Computed values

Crystal & Space group & System & Method & Remark & Result & expt. \\
\hline
Ag2HgSiO4 & Pc & +0.8% uniaxial strain along [010] & DFT-PBEsol & - & atomic volume 14.0 A^3/atom & - \\
LiMnNbO4 & P4_322 & - & DFT-PBE & - & atomic volume 11.8 A^3/atom & - \\
SnSi7C8 & P3m1 & +2.4% biaxial strain in the (0001) plane & PET-MAD-S 1.6 (machine-learned potential) & - & strain energy E_s 19.80 meV per atom; average in-plane stress (tensile positive) 11.55 GPa & - \\
InGa3Se3S & P3m1 & +0.8% biaxial strain in the (0001) plane & PBE+D3(BJ) & - & cell length a 3.815 angstrom; c-axis length 15.80 angstrom; theoretical density 4.942 g cm⁻³; mean nearest-neighbour (NN) spacing 2.496 angstrom; d_min(Se–first shell) 2.485 angstrom; maximum first-shell bond length around selenium 2.615 angstrom & - \\
Al4PAs3 & Cm & -1.5% biaxial strain in the (001) plane & GFN1-xTB (tight binding) & - & strain energy E_s 3.402 meV per atom; average in-plane stress (tensile positive) -1.709 GPa & - \\
Ca2BiTaO6 & I4/m & at 4 GPa & optB88-vdW & - & hole eff. mass (directional harmonic avg.) 0.526 m0 & - \\
HfZrSi2O8 & C222 & +1% uniaxial strain along [100] & DFT-r2SCAN & - & atomic volume 11.4 A^3/atom & - \\
NaLaS2 (sodium lanthanum sulfide) & R-3m & at 4.5 GPa & DFT-PBEsol & - & bulk elastic modulus 61 GPa & - \\
CaCoSi2O6 & C2/c & - & rigid-ion Morse (force field) & - & atomic volume 11.3 A^3/atom & volume = 11.09 Å³/atom (diffraction) \\
KSrZrNbO6 & P4/nmm & +2.25% biaxial strain in the (001) plane, other dimensions held & DFT-PBEsol & - & strain energy E_s 16.91 meV per atom; average in-plane stress (tensile positive) 8.743 GPa & - \\
MoSe2 & - & sheet & DFT-PBEsol & - & ionisation energy 5.35 eV & - \\
NaTlSb2Se4 & C2/m & - & PBE+D3 & - & hole eff. mass (directional harmonic avg.) 0.205 m0 & - \\
BN (boron nitride) & P6_3/mmc & -1% biaxial strain in the (0001) plane & r²SCAN+rVV10 & without LO-TO splitting & ω_max(Γ) 1433 cm⁻¹ & unstrained BN (hexagonal, AA' stacking, P63/mmc): highest zone-centre phonon = 1367 cm⁻¹ (infrared spectroscopy) \\
ZnTe & F-43m & -0.75% biaxial strain in the (001) plane & DFT-PBE & - & theoretical density 5.465 g cm⁻³; mean nearest-neighbour (NN) spacing 2.671 angstrom; d_min(Te–first shell) 2.671 angstrom; maximum first-shell bond length around tellurium 2.671 angstrom; out-of-plane strain normal to (001) 0.796 % & unstrained ZnTe (cubic, F-43m): density = 5.51 g/cm³ (298 K) \\
TaCo2Al & P4/mmm & - & BLYP & doubtful: it includes the strain energy of another functional's geometry & E_f -0.36 eV per atom & - \\
RuGe & Pm-3m & +1.2% uniaxial strain along [001] & DFT-PBE & - & strain energy E_s 2.045 meV per atom; σ (uniaxial, tension positive) 3.778 GPa & - \\
Ge2Si5 & Cm & at 1 GPa & Tersoff (force field) & - & atomic volume 20.5 A^3/atom & - \\
TaNb3As2P2 & Pmm2 & -1.2% uniaxial strain along [001] & DFT-PBEsol & - & calculated energy gap 0.00 eV & - \\
Sn3PO4F3 & R3 & - & DFT-PBEsol & doubtful: it includes the strain energy of another functional's geometry & E_f -2.09 eV per atom & - \\
C3Si5 & R3m & - & DFT-r2SCAN & - & density of states within about 0.2 eV of the Fermi energy 0.152 states/eV per atom & - \\
ZnCd3Te4 & P-43m & - & DFT-HSE06 & - & calculated energy gap 1.52 eV & - \\
SiGe & R-3m & +2% uniaxial strain along [11-20], other dimensions held & PET-OMat-S (machine-learned potential) & - & strain energy E_s 4.007 meV per atom; σ (uniaxial, tension positive) 2.875 GPa & - \\
ZnP2O6 (zinc metaphosphate) & Cc & +1% uniaxial strain along [010] & DFT-PBEsol & - & strain energy E_s 0.161 meV per atom; σ (uniaxial, tension positive) 0.679 GPa & - \\
B1-molybdenum mononitride & - & - & DFT-PBE & - & D(E_F) 0.887 states/eV per atom; Fermi-surface average of v_F 5.853 10⁵ m/s & - \\
post-perovskite calcium iridate & - & +1% biaxial strain in the (001) plane & DFT-PBE & - & maximum first-shell bond length around calcium 2.534 angstrom; out-of-plane strain normal to (001) -0.557 % & - \\
Li2GaAlGe2 & P-4m2 & - & DFT-PBE & - & energy per atom referenced to the R3m atomic arrangement 0.202 meV per atom & - \\
ZrO2 & Pca21 & +1.2% uniaxial strain along [001] & PET-OMAD-S (machine-learned potential) & - & atomic volume 11.3 A^3/atom & unstrained ZrO2 (Pca21): volume = 11.28 Å³/atom (diffraction) \\
NbWHf2Ge8 & Pmmm & - & AM05 & - & atomic volume 16.4 A^3/atom & - \\
Sc2Se2Te & - & freestanding sheet, on the lattice of Ga2Se2Te & DFT-HSE06 & - & calculated energy gap 1.05 eV & - \\
AsNbSe4 & Cmmm & - & DFT-PBE & - & E_f -0.25 eV per atom & - \\
TaVC2 & P4/mmm & - & DFT-PBEsol & - & atomic volume 10.0 A^3/atom & - \\
Ge2ZrSiO6 & P4/mmm & - & DFT-r2SCAN & - & theoretical density 5.095 g cm⁻³; mean nearest-neighbour (NN) spacing 1.996 angstrom; cell length a 3.962 angstrom; c-axis length 7.488 angstrom; average Si-site bond length (6 nearest neighbors) 1.867 angstrom & - \\